Task: estimate the PBEsol result for Sr2NbTiO6 (space group P4/mmm) (+3% biaxial strain in the (110) plane).
Answer: unit-cell edge length a 3.981 Å, cell length c 8.153 Å, ρ$_{calc}$ 5.302 g/cc, average nearest-neighbor distance ⟨d$_{NN}$⟩ 2.150 Å, shortest O nearest-neighbour distance 1.990 Å and maximum first-shell O–neighbour separation r$_{max}$ 2.041 Å

Q: What does PBEsol give for zinc-blende ZnS (space group F-43m)?
A: The unit-cell edge length a is 5.359 Å, the ρ$_{calc}$ is 4.206 g/cc, the average nearest-neighbor distance ⟨d$_{NN}$⟩ is 2.320 Å, the shortest S nearest-neighbour distance is 2.320 Å and the maximum first-shell S–neighbour separation r$_{max}$ is 2.320 Å.
Measurements on it find a = 5.41 Å (cubic, 300 K) and a density of 4.102 g/cm³ (zincblende, 298 K, given as specific gravity).

Task: estimate the PBE result for AgCuS (space group Cmcm) (+3% biaxial strain in the (001) plane).
Answer: unit-cell edge length a 4.093 Å, cell parameter along the b axis 7.043 Å, cell length c 8.233 Å, ρ$_{calc}$ 5.695 g/cc, average nearest-neighbor distance ⟨d$_{NN}$⟩ 2.364 Å and shortest Cu nearest-neighbour distance 2.332 Å
When AgCuS (Cmcm) is measured, a = 4.06, b = 6.66, c = 7.99 Å (diffraction, on the paper's own axes). When unstrained AgCuS (stromeyerite, Cmcm) is measured, the density is 6.33 g/cm³ (calculated from X-ray cell).

Q: What does PBE give for ZrTi$_{3}$O$_{8}$ (space group P2/m)?
A: The unit-cell edge length a is 4.699 Å, the cell parameter along the b axis is 3.056 Å, the cell length c is 9.416 Å, the ρ$_{calc}$ is 4.456 g/cc, the average nearest-neighbor distance ⟨d$_{NN}$⟩ is 1.991 Å and the conventional-cell β is 90.19 °.

Task: estimate the PBEsol result for CoIrNi$_{2}$Si$_{8}$ (space group R$\bar{3}$m) (+2% strain applied along the [0001] axis).
Answer: unit-cell edge length a 3.816 Å, cell length c 38.58 Å, ρ$_{calc}$ 6.074 g/cc, average nearest-neighbor distance ⟨d$_{NN}$⟩ 2.331 Å, shortest Ni nearest-neighbour distance 2.336 Å and maximum first-shell Ni–neighbour separation r$_{max}$ 2.377 Å

Q: What does PBE give for LaBiS$_{2}$Cl$_{2}$ (space group R3m) (under 6 GPa)?
A: The unit-cell edge length a is 4.677 Å, the cell length c is 23.52 Å, the ρ$_{calc}$ is 5.398 g/cc, the average nearest-neighbor distance ⟨d$_{NN}$⟩ is 2.785 Å and the mean distance between the bismuth site and the 8 closest atoms is 2.913 Å.

Q: What does r2SCAN give for LaAlO$_{3}$ (space group Imma) (+2.4% isotropic strain within the (001) plane)?
A: The unit-cell edge length a is 5.484 Å, the cell parameter along the b axis is 7.747 Å, the cell length c is 5.307 Å, the ρ$_{calc}$ is 6.301 g/cc, the average nearest-neighbor distance ⟨d$_{NN}$⟩ is 2.032 Å and the shortest O nearest-neighbour distance is 1.915 Å.
Experiment gives unstrained LaAlO3 (rhombohedral perovskite, R-3c) a density of 6.51 g/cm³.

Q: What does PBEsol give for HgB$_{2}$TiO$_{6}$ (space group R$\bar{3}$)?
A: The unit-cell edge length a is 4.844 Å, the cell length c is 15.35 Å, the ρ$_{calc}$ is 5.848 g/cc, the average nearest-neighbor distance ⟨d$_{NN}$⟩ is 1.538 Å, the shortest B nearest-neighbour distance is 1.379 Å and the maximum first-shell B–neighbour separation r$_{max}$ is 1.379 Å.

Task: estimate the PBE result for MoGeC$_{2}$ (space group P6$_{3}$mc) (under 6 GPa).
Answer: unit-cell edge length a 3.172 Å, cell length c 11.31 Å, ρ$_{calc}$ 6.494 g/cc and average nearest-neighbor distance ⟨d$_{NN}$⟩ 1.989 Å

Task: estimate the PBEsol result for MoFeNi$_{2}$P$_{2}$ (space group Amm2) (+2% isotropic strain within the (001) plane).
Answer: unit-cell edge length a 7.383 Å, cell parameter along the b axis 10.11 Å, cell length c 5.612 Å, ρ$_{calc}$ 7.878 g/cc, average nearest-neighbor distance ⟨d$_{NN}$⟩ 2.241 Å and shortest Fe nearest-neighbour distance 2.244 Å

Q: What does PBEsol give for TiWN$_{2}$ (space group P$\bar{3}$m1) (under 15 GPa)?
A: The unit-cell edge length a is 2.789 Å, the cell length c is 5.532 Å, the ρ$_{calc}$ is 11.58 g/cc, the average nearest-neighbor distance ⟨d$_{NN}$⟩ is 2.108 Å and the mean distance between the tungsten site and the 6 closest atoms is 2.152 Å.

Q: What does PBE give for Au$_{2}$BiAsO$_{8}$ (space group C2) (+1% strain applied along the [100] axis)?
A: The unit-cell edge length a is 8.551 Å, the cell parameter along the b axis is 7.207 Å, the cell length c is 6.736 Å, the ρ$_{calc}$ is 6.467 g/cc, the average nearest-neighbor distance ⟨d$_{NN}$⟩ is 1.921 Å and the shortest As nearest-neighbour distance is 1.787 Å.

Task: estimate the PBE+U result for KCu$_{2}$NiF$_{7}$ (space group C2/c).
Answer: unit-cell edge length a 12.81 Å, cell parameter along the b axis 7.696 Å, cell length c 6.988 Å and conventional-cell β 120.4 °

Q: What does PBE give for breithauptite (NiSb) (space group P63/mmc) (started as P63/mmc)?
A: The unit-cell edge length a is 3.965 Å, the cell length c is 5.155 Å, the ρ$_{calc}$ is 8.540 g/cc, the average nearest-neighbor distance ⟨d$_{NN}$⟩ is 2.602 Å and the shortest interatomic distance involving Ni is 2.577 Å.
In the lab, it shows a = 3.948, c = 5.15 Å (NiAs type) and a density of 8.639 g/cm³ (breithauptite, X-ray density).

Task: estimate the PBE result for Pd$_{4}$Ni$_{3}$Ga$_{7}$ (space group R3).
Answer: unit-cell edge length a 11.42 Å and cell length c 5.259 Å

Task: estimate the r²SCAN+rVV10 result for Pb3SO6 (space group Cmcm).
Answer: unit-cell edge length a 10.25 Å, cell parameter along the b axis 11.63 Å, cell length c 5.873 Å, ρ$_{calc}$ 7.113 g/cc and average nearest-neighbor distance ⟨d$_{NN}$⟩ 1.877 Å
In experiments on Pb3SO6 (β, monoclinic, P21/m), the density is 7.59 g/cm³.

Task: estimate the PBE+D3(BJ) result for LaYTe$_{6}$ (space group Amm2) (+0.8% isotropic strain within the (001) plane).
Answer: unit-cell edge length a 4.354 Å, cell parameter along the b axis 4.352 Å, cell length c 25.51 Å, ρ$_{calc}$ 6.825 g/cc, average nearest-neighbor distance ⟨d$_{NN}$⟩ 3.137 Å and shortest La nearest-neighbour distance 3.233 Å

Task: estimate the r²SCAN+rVV10 result for Ca$_{2}$BiTaO$_{6}$ (space group Pmm2).
Answer: unit-cell edge length a 3.866 Å, cell parameter along the b axis 7.725 Å, cell length c 5.384 Å, ρ$_{calc}$ 5.846 g/cc and average nearest-neighbor distance ⟨d$_{NN}$⟩ 2.046 Å

Task: estimate the PBE result for a freestanding sheet of CuF$_{2}$ (remark: doubtful).
Answer: unit-cell edge length a 3.540 Å

Task: estimate the rVV10 result for GeBi$_{2}$Te$_{4}$ (space group R$\bar{3}$m) (under 2 GPa).
Answer: unit-cell edge length a 4.373 Å, cell length c 40.99 Å, ρ$_{calc}$ 7.346 g/cc, average nearest-neighbor distance ⟨d$_{NN}$⟩ 3.060 Å, shortest Ge nearest-neighbour distance 3.025 Å and maximum first-shell Ge–neighbour separation r$_{max}$ 3.025 Å
Measurements on GeBi2Te4 (hexagonal, R-3m) at ambient pressure find a density of 7.54 g/cm³ (experimental density). Measurements on GeBi2Te4 (trigonal, R-3m) at ambient pressure find a = 4.322 Å.

Q: What does PBE give for Pb$_{2}$Pd$_{3}$Ge (space group R$\bar{3}$m)?
A: The unit-cell edge length a is 5.812 Å, the cell length c is 12.10 Å, the ρ$_{calc}$ is 11.35 g/cc and the average nearest-neighbor distance ⟨d$_{NN}$⟩ is 2.747 Å.

Task: estimate the r2SCAN result for SnGeTe$_{2}$ (space group C2/m) (R$\bar{3}$m atomic arrangement).
Answer: unit-cell edge length a 22.64 Å, cell parameter along the b axis 4.360 Å, cell length c 7.575 Å, ρ$_{calc}$ 6.308 g/cc and average nearest-neighbor distance ⟨d$_{NN}$⟩ 3.052 Å

Q: What does PBE+D3(BJ) give for Zn$_{2}$PCl (space group P3m1) (-1.2% isotropic strain within the (0001) plane)?
A: The unit-cell edge length a is 3.913 Å, the cell length c is 6.554 Å, the ρ$_{calc}$ is 3.768 g/cc, the average nearest-neighbor distance ⟨d$_{NN}$⟩ is 2.330 Å, the shortest Cl nearest-neighbour distance is 2.537 Å and the maximum first-shell Cl–neighbour separation r$_{max}$ is 2.537 Å.

Task: estimate the LDA result for Cu$_{4}$InGa$_{3}$O$_{8}$ (space group C2/m) (+0.8% isotropic strain within the (001) plane).
Answer: unit-cell edge length a 23.39 Å, cell parameter along the b axis 3.036 Å, cell length c 5.228 Å, ρ$_{calc}$ 6.505 g/cc, average nearest-neighbor distance ⟨d$_{NN}$⟩ 1.866 Å and shortest Cu nearest-neighbour distance 1.813 Å